First-principles data

formula  space group  case  method  remark  result  lab value
HfFeIrGa (1 1 0) surface  F-43m, no. 216  6.5 Å thick film  r²SCAN  -  surface energy 1.90 J m⁻²  -
MgZrZnSn  P-1  -  PBEsol  -  mean atomic volume 19.1 A^3/atom  -
θ-TaN  P-6m2  (11-20) surface, 8.8 Å film  r²SCAN  -  surface energy 3.46 J m⁻²  -
PdTe5  P2/m, no. 10  -  PBEsol+DMFT  -  largest long-lived d-shell local moment in the paramagnetic state 0.034 μ_B; max. d-shell μ_inst 0.807 μ_B; quasiparticle mass enhancement factor m*/m_b 1.010  -
RhCoZnAl (1 1 0) surface  F-43m, no. 216  8.2 Å thick film  LDA  -  magnetic moment per atom 0.15 Bohr magnetons per atom  -
Mn2Ga2Se5  P-3m1  sheet, 2 layers  optB86b-vdW  not the ground state  work function φ 4.22 eV  -
MgGa2GeO6  C2/c  (010) surface, 10.4 Å film  GAM  -  EA 5.32 eV  -
niobium dioxide  P21/c, no. 14  -  SevenNet-0 (machine-learned potential)  -  mean atomic volume 12.2 A^3/atom  NbO2 (I41/a): volume 11.72 Å³/atom (diffraction)
Ba3SrMg8  R3m  neutral Sr vacancy, 48-atom cell, from the pure elements  HSE06  doubtful: it includes the strain energy of another functional's geometry  E_form 1.47 eV  -
MgZr3Ti2  P4/mmm, no. 123  Ag-on-Mg substitution (Ag_Mg), 1 out of 4  MACE-MPA-0 (machine-learned potential)  -  substitutional energy -0.21 eV  -
RuPt5Pd4 (1 1 0) surface  P4/mmm, no. 123  3.9 Å thick film  PET-OMAD-S (machine-learned potential)  -  surface energy 2.13 J m⁻²  -
Rb2TeBr4I2  I4/m  (101) surface, 6.4 Å film  GW (G0W0 from PBEsol)  -  calculated min. direct gap 4.518 eV  -
Ga4AlP2Sb3  R3m  Cd substituting for Ga (site 3 of 4), 1 in 16  optB86b-vdW  doubtful: it includes the strain energy of another functional's geometry  substitutional energy 0.32 eV  -
Y3Pt  Pnma, no. 62  -  PBEsol  -  mean atomic volume 26.6 A^3/atom  -
Hf2TiGeO8  Pmmm, no. 47  In-on-Ti substitution (In_Ti), 1 out of 4  PBEsol  -  substitutional energy 6.43 eV  -
HfZrAu10Ag4  Cmmm, no. 65  -  MS1  doubtful: it includes the strain energy of another functional's geometry  E_form -0.30 eV per atom  -
wolframite indium niobate  -  Ru-on-In substitution (Ru_In), 1 out of 4  PBEsol+DMFT  -  largest long-lived d-shell local moment in the paramagnetic state 0.928 μ_B; max. d-shell μ_inst 1.381 μ_B  -
Ti2Nb4Ni9  Cm, no. 8  -  PBEsol  -  mean atomic volume 12.9 A^3/atom  -
Ba2IrO4  I4/mmm  neutral O vacancy (next to 1 Ir), 35-atom cell  r²SCAN  -  D(E) averaged from about 0.4 eV below to about 0.4 eV above E_F 0.390 states/eV per atom  -
InAl4Sb5  I-4m2, no. 119  neutral Al on the Sb site (Al_Sb) (site 3 of 3), calculated in a cell of 30 atoms  r²SCAN  doubtful: the moment doesn't fit the electron count, so bands are partly filled on this k-mesh  cell spin magnetic moment 1.524 μ_B; highest spin moment of any atom 0.239 μ_B  -
LiZnCl3  Cmc21, no. 36  ultrathin sheet, 2-layer slab  vdW-DF3-opt2  -  hole effective mass (harmonic mean over directions) 4.438 m_e  -
Yb3InC  Pm-3m  N substituting for C, 1 in 7  r²SCAN  -  cell length a 4.877 Å; average distance from the impurity site to the 6 nearest atoms 2.414 Å; relative change in volume per atom -0.776 %  -
LaCoN3  C2/m  Fe substituting for Co, 12.5% Fe  r²SCAN  doubtful  cell length a 10.73 Å; length of lattice vector b 4.040 Å; lattice constant c 7.452 Å; average distance from the impurity site to the 3 nearest atoms 1.793 Å; relative change in volume per atom 0.141 %  -
Mg2SSe  Pmmn  (100) surface, 7.5 Å film  r²SCAN  -  surface energy 0.85 J m⁻²  -